DFT results

compound, symmetry, case, method, result, experiment
Y3InN, Pm-3m, +2.25% biaxial strain parallel to (001), BEEF-vdW, "density of states within about 0.2 eV of the Fermi level 0.447 states/eV per atom; energy relative to the unstrained cell 12.71 meV/atom; mean in-plane stress, positive in tension 3.864 GPa", -
Ti3W2Al, P4/mmm, -, DFT-PBEsol, density of states within about 0.2 eV of the Fermi level 0.933 states/eV per atom; shear modulus (Hill average) 62.83 GPa; Young's modulus (Hill average) 167.2 GPa; elastic constant C11 239.7 GPa; elastic constant C12 148.4 GPa; elastic constant C13 119.6 GPa, -
Ti5Si, R32, -, vdW-DF2, density of states within about 0.2 eV of the Fermi level 1.044 states/eV per atom, -
Ca4GaSn, P4/mmm, -, DFT-HSE06, density of states within about 0.2 eV of the Fermi level 0.729 states/eV per atom, -
WAlN2, P3m1, -, DFT-r2SCAN, "density of states within about 0.2 eV of the Fermi level 0.659 states/eV per atom; mean Fermi velocity 2.359 10⁵ m/s; Drude plasma energy (mean over directions) 3.402 eV; Drude plasma energy (in the basal plane) 3.221 eV; Drude plasma energy (along c) 3.737 eV; resistivity times mean free path, ρλ (mean over directions) 11.82 10⁻¹⁶ Ω m²", -
Mo (molybdenum), -, +3% [001] uniaxial strain, DFT-PBEsol, "density of states within about 0.2 eV of the Fermi level 0.645 states/eV per atom; mean Fermi velocity 7.746 10⁵ m/s; Drude plasma energy (mean over directions) 8.624 eV; Drude plasma energy (in the basal plane) 8.651 eV; Drude plasma energy (along c) 8.570 eV; resistivity times mean free path, ρλ (mean over directions) 6.010 10⁻¹⁶ Ω m²", "Mo (Im-3m): product of resistivity and mean free path 7.7 10⁻¹⁶ Ω m² (film, 295 K, by Fuchs' model, Fuchs-Sondheimer fit of resistivity against thickness); unstrained Mo (Im-3m): plasma energy 7.46 eV (by Drude fit to optical constants), plasma energy 7.46 eV (Drude fit by eye to infrared optical constants), plasma energy 7.2 eV (295 K, Drude fit)"
Cu3Zn, Pmm2, -, MS-PBEl, density of states within about 0.2 eV of the Fermi level 0.262 states/eV per atom; mean Fermi velocity 9.926 10⁵ m/s, -
W5Pt, Cmmm, -, DFT-HSE06, density of states within about 0.2 eV of the Fermi level 0.566 states/eV per atom, -
MgHf3N4, Pm-3m, +3.6% shear strain between [001] and [110], DFT-PBEsol, density of states within about 0.2 eV of the Fermi level 0.150 states/eV per atom; energy relative to the unstrained cell 7.577 meV/atom; shear stress 6.108 GPa, -
V3C2N, Immm, -, MS-PBEl, density of states within about 0.2 eV of the Fermi level 0.604 states/eV per atom, -
Pd5Ge, C2/m, -, optB88-vdW, density of states within about 0.2 eV of the Fermi level 0.610 states/eV per atom, -
Ta2SiB, P63/mmc, with the lattice vectors of Ta2GaB, DFT-PBEsol, density of states within about 0.2 eV of the Fermi level 0.339 states/eV per atom, -